{"formula": "CdHg₄S₅", "sg": "I4̄m2, No. 119", "xc": "PBEsol", "remark": "without LO-TO splitting", "ω_max(Γ) [1/cm]": 273}
{"formula": "CoGe₂Ti", "sg": "P4/mmm, No. 123", "xc": "MACE-MPA-0 (machine-learned potential)", "remark": "without LO-TO splitting", "ω_max(Γ) [1/cm]": 225}
{"formula": "zinc-blende aluminium arsenide", "case": "on the lattice of GaAs", "experiment": "unstrained AlAs (zinc blende, F-43m): highest zone-centre phonon = 363 cm⁻¹ (Raman)", "xc": "PBE", "remark": "without LO-TO splitting", "ω_max(Γ) [1/cm]": 344}
{"formula": "Ba2SrZr3O9", "sg": "Pmm2", "xc": "MACE-MPA-0 (machine-learned potential)", "remark": "without LO-TO splitting", "ω_max(Γ) [1/cm]": 765}
{"formula": "BiGe₂In₃Te₈", "sg": "Pm, No. 6", "xc": "PET-OMAD-S (machine-learned potential)", "remark": "doubtful: it relaxed to a cell whose proportions differ from the given one's by over 8%; without LO-TO splitting", "ω_max(Γ) [1/cm]": 177}
{"formula": "zirconium mononitride (ZrN)", "sg": "P6₃/mmc, No. 194", "xc": "r2SCAN", "remark": "without LO-TO splitting", "ω_max(Γ) [1/cm]": 622}
{"formula": "AlIrTa₂", "sg": "Pmmm, No. 47", "xc": "PET-OMat-S (machine-learned potential)", "remark": "without LO-TO splitting", "ω_max(Γ) [1/cm]": 318}
{"formula": "trimagnesium diphosphide (Mg₃P₂)", "sg": "P3̄m1, No. 164", "xc": "PBE", "remark": "without LO-TO splitting", "ω_max(Γ) [1/cm]": 337}
{"formula": "AlCu₂InO₄", "sg": "P3̄m1, No. 164", "case": "+2% biaxial strain in the (10-10) plane, other dimensions held", "xc": "PBEsol", "remark": "without LO-TO splitting", "ω_max(Γ) [1/cm]": 691}
{"formula": "MoO₆W", "sg": "I4/mmm, No. 139", "xc": "SevenNet-l3i5 (machine-learned potential)", "remark": "without LO-TO splitting", "ω_max(Γ) [1/cm]": 973}
{"formula": "antiperovskite CInTi₃", "sg": "Pm3̄m, No. 221", "xc": "PBEsol", "remark": "without LO-TO splitting", "ω_max(Γ) [1/cm]": 667}
{"formula": "Ca₂O₆PSb", "sg": "Fm3̄m, No. 225", "case": "at 8 GPa", "xc": "MACE-MPA-0 (machine-learned potential)", "remark": "without LO-TO splitting", "ω_max(Γ) [1/cm]": 861}
{"formula": "BInNP", "sg": "P3m1, No. 156", "xc": "SevenNet-0 (machine-learned potential)", "remark": "without LO-TO splitting", "ω_max(Γ) [1/cm]": 780}
{"formula": "rock-salt lanthanum monoarsenide", "sg": "Fm3̄m, No. 225", "xc": "PBE", "remark": "without LO-TO splitting", "ω_max(Γ) [1/cm]": 121}
{"formula": "copper(II) oxide (CuO)", "sg": "Fm3̄m, No. 225", "case": "at 12 GPa", "experiment": "CuO (monoclinic (tenorite), C2/c) at ambient pressure: highest zone-centre phonon = 625 cm⁻¹ (powder, 300 K, Raman spectroscopy)", "xc": "PBEsol", "remark": "without LO-TO splitting", "ω_max(Γ) [1/cm]": 425}
{"formula": "alpha-stannous oxide", "sg": "P4/nmm, No. 129", "xc": "r2SCAN+rVV10", "remark": "without LO-TO splitting", "ω_max(Γ) [1/cm]": 479}
{"formula": "InN₂Sc", "sg": "P4̄m2, No. 115", "case": "-1% biaxial strain in the (001) plane", "xc": "PBEsol", "remark": "without LO-TO splitting", "ω_max(Γ) [1/cm]": 599}
{"formula": "B2 ruthenium monoaluminide", "sg": "Pm3̄m, No. 221", "case": "-0.8% uniaxial strain along [001]", "xc": "PBE", "remark": "without LO-TO splitting", "ω_max(Γ) [1/cm]": 311}
{"formula": "Al₁₀AsP₈Sb", "sg": "Pm, No. 6", "xc": "PET-MAD-S 1.6+D3(BJ) (machine-learned potential)", "remark": "without LO-TO splitting", "ω_max(Γ) [1/cm]": 473}
{"formula": "O₄SiSn", "sg": "I4̄, No. 82", "xc": "PBE", "remark": "without LO-TO splitting", "ω_max(Γ) [1/cm]": 920}
{"formula": "CaGeO₆Ti₂", "sg": "Fm3̄m, No. 225", "xc": "SevenNet-l3i5 (machine-learned potential)", "remark": "without LO-TO splitting", "ω_max(Γ) [1/cm]": 890}
{"formula": "AlGaP₂", "sg": "P3m1, No. 156", "case": "at 1 GPa", "xc": "PW91", "remark": "without LO-TO splitting", "ω_max(Γ) [1/cm]": 431}
{"formula": "IrS₆Sr₂Ti", "sg": "I4/m, No. 87", "xc": "MACE-MPA-0 (machine-learned potential)", "remark": "without LO-TO splitting", "ω_max(Γ) [1/cm]": 387}
{"formula": "BiLaLi₂S₄", "sg": "C2/m, No. 12", "xc": "PET-MAD-S 1.6+D3(BJ) (machine-learned potential)", "remark": "without LO-TO splitting", "ω_max(Γ) [1/cm]": 276}